crystal & symmetry & method & enthalpy of formation [eV/atom] & expt. \\
\hline
monoclinic MoO$_2$ & P2$_1$/c & r2SCAN meta-GGA & -2.11 & formation enthalpy -588.9 kJ/mol (298 K) \\
InZnCsTe$_3$ & C2/c & r2SCAN+rVV10 & -0.79 & - \\
MoTe2 & P63/mmc & HSE06+D3 & -0.31 & MoTe2 (P21/m): formation enthalpy -84 kJ/mol (powder, 298.15 K, quoted from O'Hare and Hope) \\
Pd$_2$RhTh & Cmcm & r2SCAN+rVV10 & -0.88 & - \\